At the SevenNet-0 (machine-learned potential) level, NiPt3Si4 [Pm] (remark: without LO-TO splitting) shows an ω_max(Γ) of 359 cm^-1.
At the DFT-r2SCAN level, KMgBi [P4/nmm, tetragonal] (+2.25% shear strain between [100] and [001]) (remark: without LO-TO splitting) shows an ω_max(Γ) of 252 cm^-1.
According to PET-OMAD-S (machine-learned potential), Au2Pb [Fd-3m, cubic] (+1.6% biaxial strain in the (001) plane, other dimensions held) (remark: without LO-TO splitting) has an ω_max(Γ) of 162 cm^-1.
According to PET-MAD-S 1.6+D3(BJ) (machine-learned potential), In3GaSe4 [Pm, monoclinic] (remark: without LO-TO splitting) has an ω_max(Γ) of 261 cm^-1.
At the r²SCAN+SOC level, HfTiO4 [P-4m2, tetragonal] (on the lattice of HfZrO4) (remark: without LO-TO splitting) shows an ω_max(Γ) of 632 cm^-1.
At the DFT-PBEsol level, β-CsCl (at 1.5 GPa) (remark: without LO-TO splitting) shows an ω_max(Γ) of 120 cm^-1. As measured, CsCl (Pm-3m) has a highest zone-centre phonon of 101 cm⁻¹ (film, far-infrared transmission).
According to DFT-PBE, RuNiAl2 [P4/mmm, tetragonal] (+0.8% uniaxial strain along [001]) (remark: without LO-TO splitting) has an ω_max(Γ) of 365 cm^-1.
At the GFN1-xTB (tight binding) level, wurtzite InN [P63mc] (+1.5% uniaxial strain along [1-100]) (remark: without LO-TO splitting) shows an ω_max(Γ) of 429 cm^-1. In experiments on InN (F-43m), the highest zone-centre phonon is 457 cm⁻¹ (film, Raman scattering).
According to DFT-PBEsol, Mg2STe [P3m1, trigonal] (remark: without LO-TO splitting) has an ω_max(Γ) of 344 cm^-1.
At the PET-OMat-S (machine-learned potential) level, Bi3ZnN [Pm-3m, cubic] (remark: without LO-TO splitting) shows an ω_max(Γ) of 71 cm^-1.
According to PET-OMat-S (machine-learned potential), YIrC2 [Amm2, orthorhombic] (remark: without LO-TO splitting) has an ω_max(Γ) of 1303 cm^-1.
According to CHGNet 0.3.0 (machine-learned potential), HfNbV2O8 [P2/m, monoclinic] (remark: without LO-TO splitting) has an ω_max(Γ) of 690 cm^-1.